Calculated properties

With PBEsol, we obtain for orthorhombic Hf2C in Pnma, No. 62 a 589 nm reflectivity of 42.01 %, a real part of the complex refractive index at 589 nm of 2.526, an extinction coefficient at 589 nm of 2.234, a real part of the complex refractive index at 193 nm of 2.030 and an extinction coefficient at 193 nm of 1.696.
With vdW-DF3-opt2, we obtain for Ti2InAl in P4/mmm (-0.8% biaxial strain in the (100) plane) an electronic density of states near the Fermi level (within about 0.2 eV) of 0.834 states/eV per atom and a mean Fermi speed of 3.067 10⁵ m/s.
With rev-vdW-DF2, we obtain for trigonal diniobium carbide in P-3m1, No. 164 (remark: doubtful) a mean Fermi speed of 2.756 10⁵ m/s.
With SOGGA, we obtain for cubic MgTi2O4 (-3.6% biaxial strain in the (111) plane, other dimensions held) an electronic density of states near the Fermi level (within about 0.4 eV) of 0.511 states/eV per atom, a strain energy per atom of 39.74 meV/atom and a mean in-plane stress (negative in compression) of -17.42 GPa.
Calculations on CTe2 in Cmce (at 2 GPa) with HSE06 (remark: doubtful: it includes the strain energy of another functional's geometry) yield an enthalpy relative to the P42/mnm phase of -38.29 meV/atom.
Calculations on orthorhombic Ca3SiO in Imma, No. 74 with PBEsol yield a volume of 20 Å³ per atom. When Ca3SiO (Pnma) is measured, the volume is 20.98 Å³/atom (diffraction).
With TPSS, we obtain for LiBi in R-3m an electronic density of states near the Fermi level (within about 0.2 eV) of 0.359 states/eV per atom and a mean Fermi speed of 9.753 10⁵ m/s.
Calculations on tetragonal CoPdSi2 in P4mm, No. 99 with MACE-MPA-0 (machine-learned potential) (remark: without LO-TO splitting) yield a highest phonon wavenumber at q = 0 (without LO–TO splitting) of 330 cm⁻¹.
Calculations on monoclinic CsTaN2O8 in C2/m, No. 12 with r2SCAN yield a mass per unit volume of 4.608 g cm⁻³, a mean nearest-neighbour distance of 1.555 angstrom, a lattice parameter along the a axis of 7.895 angstrom, a cell parameter along the b axis of 5.030 angstrom, a c-axis lattice parameter of 8.587 angstrom and a β angle of the conventional unit cell of 96.72 °.
With r2SCAN, we obtain for trigonal Mg2Hg3ZnS6 in P3m1, No. 156 (at 0.5 GPa) a volume of 24 Å³ per atom.
With MS-PBEl, we obtain for hexagonal BaZnIn in P-6m2, No. 187 an electronic density of states near the Fermi level (within about 0.2 eV) of 0.652 states/eV per atom and a mean Fermi speed of 3.992 10⁵ m/s.
With GFN1-xTB (tight binding), we obtain for 21R-silicon carbide in R3m, No. 160 (at 6 GPa) a volume of 11 Å³ per atom. As measured, SiC (P3m1) at ambient pressure has a volume of 10.34 Å³/atom (diffraction).
Calculations on monoclinic ZrTi2SnSe8 in P2, No. 3 with r2SCAN+D3(BJ) yield a volume of 24 Å³ per atom.
With PBEsol, we obtain for monoclinic Sc4AsSb2Bi in P2/m, No. 10 a heat of formation of -1.0 eV atom⁻¹.
Calculations on trigonal Ta2TiSi3C6 in P3m1, No. 156 (+2% biaxial strain in the (11-20) plane) with HSEsol yield a volume of 12 Å³ per atom.
With HISS, we obtain for tetragonal Mn2SnGe in I4mm, No. 107 a calculated energy band gap of 0.0 eV.